Calculated properties

rock salt rubidium hydride was studied in GGA-PBE, where its Poisson's ratio (Hill) equals 0.201, its isotropic aggregate VP equals 2.972 km s⁻¹, its vt (polycrystal) equals 1.819 km s⁻¹ and its Debye characteristic temperature from elastic data equals 197.7 K.
rock-salt BaS (Fm-3m) (+1% biaxial strain in the (001) plane) was studied in GGA-PBEsol, where its Poisson's ratio (Hill) equals 0.251, its isotropic aggregate VP equals 4.223 km s⁻¹, its vt (polycrystal) equals 2.436 km s⁻¹ and its Debye characteristic temperature from elastic data equals 252.5 K.
Within r²SCAN, NbMo (#221) is found to have a Poisson's ratio (Hill) of 0.341, an isotropic aggregate VP of 5.937 km s⁻¹, a vt (polycrystal) of 2.914 km s⁻¹ and a Debye characteristic temperature from elastic data of 381.3 K. When Nb0.5Mo0.5 (alloy, bcc, Im-3m) is measured, the Debye temperature is 380 K (calorimetric).
NbTiMo₂ (#65) was studied in GGA-PBEsol, where its Poisson's ratio (Hill) equals 0.352, its isotropic aggregate VP equals 5.872 km s⁻¹, its vt (polycrystal) equals 2.802 km s⁻¹ and its Debye characteristic temperature from elastic data equals 373.6 K.
CsAu (Pm-3m) was studied in AM05, where its Poisson's ratio (Hill) equals 0.224, its isotropic aggregate VP equals 1.862 km s⁻¹, its vt (polycrystal) equals 1.110 km s⁻¹ and its Debye characteristic temperature from elastic data equals 110.1 K. In experiments on CsAu (Pm-3m), the Debye temperature is 72 K (CsCl type, from Moessbauer data, at 1 bar, Au-197 Moessbauer).
Within PET-OMAD-S (machine-learned potential), B1 indium nitride is found to have a Poisson's ratio (Hill) of 0.257, an isotropic aggregate VP of 5.988 km s⁻¹, a vt (polycrystal) of 3.424 km s⁻¹ and a Debye characteristic temperature from elastic data of 487.1 K. When InN (P63mc) is measured, the Debye temperature is 660 K (298 K).
AgCuAl₂ (#25) was studied in GGA-PBEsol, where its Poisson's ratio (Hill) equals 0.341, its isotropic aggregate VP equals 5.144 km s⁻¹, its vt (polycrystal) equals 2.529 km s⁻¹ and its Debye characteristic temperature from elastic data equals 344.8 K.
cubic BAs (F-43m) was studied in GGA-PBE, where its Poisson's ratio (Hill) equals 0.140, its isotropic aggregate VP equals 7.662 km s⁻¹, its vt (polycrystal) equals 4.957 km s⁻¹ and its Debye characteristic temperature from elastic data equals 672.0 K. Experiment gives BAs (F-43m) a Poisson's ratio of 0.22 (cubic) and a Debye temperature of 800 K (zincblende).
Within GGA-PBEsol, zinc-blende BeSe (F-43m) (at 20 GPa) is found to have a Poisson's ratio (Hill) of 0.315, an isotropic aggregate VP of 6.765 km s⁻¹, a vt (polycrystal) of 3.517 km s⁻¹ and a Debye characteristic temperature from elastic data of 484.7 K.
Within GGA-PBEsol, calcium hexafluorosilicate (CaSiF₆) (#225) is found to have a Poisson's ratio (Hill) of 0.319, an isotropic aggregate VP of 6.567 km s⁻¹, a vt (polycrystal) of 3.389 km s⁻¹ and a Debye characteristic temperature from elastic data of 455.4 K.
Within GGA-PBEsol, AuCu3-type ScIn3 (Pm-3m) is found to have a Poisson's ratio (Hill) of 0.319, an isotropic aggregate VP of 3.721 km s⁻¹, a vt (polycrystal) of 1.917 km s⁻¹ and a Debye characteristic temperature from elastic data of 227.7 K.
rock salt potassium fluoride was studied in PET-OMAD-S (machine-learned potential), where its Poisson's ratio (Hill) equals 0.260, its isotropic aggregate VP equals 4.628 km s⁻¹, its vt (polycrystal) equals 2.636 km s⁻¹ and its Debye characteristic temperature from elastic data equals 328.6 K. In experiments on it, the Poisson's ratio is 0.27 (rock salt, 298 K, Hill average of single-crystal constants, ultrasonic pulse), the longitudinal speed of sound is 4.618 km/s (rock salt, 295 K, Hill average of single-crystal constants, ultrasonic pulse), the transverse speed of sound is 2.55 km/s (rock salt, polycrystal) and the Debye temperature is 336 K (from elastic constants at 4.2 K).
vacancy-ordered double perovskite cesium tellurium chloride was studied in GGA-PBEsol, where its Poisson's ratio (Hill) equals 0.264, its isotropic aggregate VP equals 2.336 km s⁻¹, its vt (polycrystal) equals 1.324 km s⁻¹ and its Debye characteristic temperature from elastic data equals 138.7 K.
elpasolite Rb₂NaInF₆ was studied in GGA-PBEsol, where its Poisson's ratio (Hill) equals 0.269, its isotropic aggregate VP equals 4.107 km s⁻¹, its vt (polycrystal) equals 2.308 km s⁻¹ and its Debye characteristic temperature from elastic data equals 301.4 K.
Within GGA-PBEsol, gray tin (tin) (at a pressure of 4 GPa) is found to have a Poisson's ratio (Hill) of 0.335, an isotropic aggregate VP of 3.853 km s⁻¹, a vt (polycrystal) of 1.921 km s⁻¹ and a Debye characteristic temperature from elastic data of 201.5 K. Measurements on Sn (I41/amd) at ambient pressure find a longitudinal speed of sound of 3320 m/s (298 K, rolled) and a transverse speed of sound of 1.67 km/s (polycrystal, 295 K). Measurements on Sn (gray, Fd-3m) at ambient pressure find a Debye temperature of 210 K (calorimetric, low-temperature limit). Measurements on Sn (tetragonal, I41/amd) at ambient pressure find a Poisson's ratio of 0.33 (298 K).
Within GGA-PBEsol, zinc-blende ZnSe (F-43m) is found to have a Poisson's ratio (Hill) of 0.308, an isotropic aggregate VP of 4.409 km s⁻¹, a vt (polycrystal) of 2.321 km s⁻¹ and a Debye characteristic temperature from elastic data of 274.1 K. In experiments on it, the Poisson's ratio is 0.28 (sphalerite, CVD material), the longitudinal speed of sound is 4.37 km/s, the transverse speed of sound is 2.46 km/s and the Debye temperature is 273 K (cubic, 300 K).
Within GGA-PBEsol, perovskite potassium magnesium fluoride is found to have a Poisson's ratio (Hill) of 0.235, an isotropic aggregate VP of 6.619 km s⁻¹, a vt (polycrystal) of 3.893 km s⁻¹ and a Debye characteristic temperature from elastic data of 551.3 K. Experimentally, it has a Poisson's ratio of 0.234 (cubic perovskite, 298 K, Hill average of single-crystal elastic constants, ultrasonic pulse), a longitudinal speed of sound of 6.62 km/s (perovskite structure, polycrystal), a transverse speed of sound of 3.87 km/s (perovskite structure, polycrystal) and a Debye temperature of 557 K (cubic perovskite, 298 K, from elastic constants, from room-temperature elastic constants, Hill average, ultrasonic pulse).
Within GGA-PBE, diamond cubic silicon is found to have a Poisson's ratio (Hill) of 0.215, a hardness (Vickers, empirical estimate) of 9.466 GPa, an isotropic aggregate VP of 8.696 km s⁻¹, a vt (polycrystal) of 5.242 km s⁻¹ and a Debye characteristic temperature from elastic data of 631.1 K. As measured, it has a Poisson's ratio of 0.28 (298 K), a Vickers hardness of 12 GPa, a longitudinal speed of sound of 9101 m/s, a transverse speed of sound of 5.84 km/s (approximate) and a Debye temperature of 645 K (cubic, single crystal).
rock-salt CsBr (Fm-3m) was studied in GGA-PBEsol, where its Poisson's ratio (Hill) equals 0.303, its isotropic aggregate VP equals 2.315 km s⁻¹, its vt (polycrystal) equals 1.232 km s⁻¹ and its Debye characteristic temperature from elastic data equals 113.8 K. In experiments on CsBr (CsCl structure, Pm-3m), the transverse speed of sound is 1.393 km/s (polycrystal, derived from elastic constants and density, VRH average) and the Debye temperature is 149 K (298 K, from elastic constants, from room-temperature elastic constants). In experiments on CsBr (CsCl type, Pm-3m), the longitudinal speed of sound is 2.491 km/s (single crystal, 286 K, Hill average of single-crystal constants, ultrasonic pulse). In experiments on CsBr (Pm-3m), the Poisson's ratio is 0.259 (polycrystal, 300 K, Hill average computed from single-crystal elastic constants).
B1 lanthanum arsenide was studied in GGA-PBEsol, where its Poisson's ratio (Hill) equals 0.254, its isotropic aggregate VP equals 4.519 km s⁻¹, its vt (polycrystal) equals 2.594 km s⁻¹ and its Debye characteristic temperature from elastic data equals 280.8 K.
beta-lanthanum was studied in PET-OMAD-S (machine-learned potential), where its Poisson's ratio (Hill) equals 0.472, its isotropic aggregate VP equals 2.094 km s⁻¹, its vt (polycrystal) equals 0.486 km s⁻¹ and its Debye characteristic temperature from elastic data equals 51.12 K. In experiments on it, the Poisson's ratio is 0.28 (fcc, polycrystal, derived from measured elastic moduli) and the Debye temperature is 139 K (β, A1). In experiments on La (α, P63/mmc), the longitudinal speed of sound is 2770 m/s and the transverse speed of sound is 1540 m/s.
Within GGA-PBEsol, B3 beryllium telluride is found to have a Poisson's ratio (Hill) of 0.224, an isotropic aggregate VP of 4.751 km s⁻¹, a vt (polycrystal) of 2.834 km s⁻¹ and a Debye characteristic temperature from elastic data of 333.1 K.
Within GGA-PBEsol, sphalerite-type cadmium telluride ((001)-plane biaxial strain: +1.2%) is found to have a Poisson's ratio (Hill) of 0.343, an isotropic aggregate VP of 3.203 km s⁻¹, a vt (polycrystal) of 1.567 km s⁻¹ and a Debye characteristic temperature from elastic data of 160.8 K. Experimentally, unstrained CdTe (F-43m) has a longitudinal speed of sound of 3.08 km/s and a Debye temperature of 158 K. Experimentally, unstrained CdTe (zincblende, F-43m) has a Poisson's ratio of 0.41 and a transverse speed of sound of 1.7 km/s (300 K).
Within GGA-PBEsol, aurostibite (gold diantimonide) is found to have a Poisson's ratio (Hill) of 0.352, an isotropic aggregate VP of 3.570 km s⁻¹, a vt (polycrystal) of 1.707 km s⁻¹ and a Debye characteristic temperature from elastic data of 196.1 K. Experiment gives it a Debye temperature of 152 K (from 197Au recoil-free fraction, Mössbauer recoil-free fraction).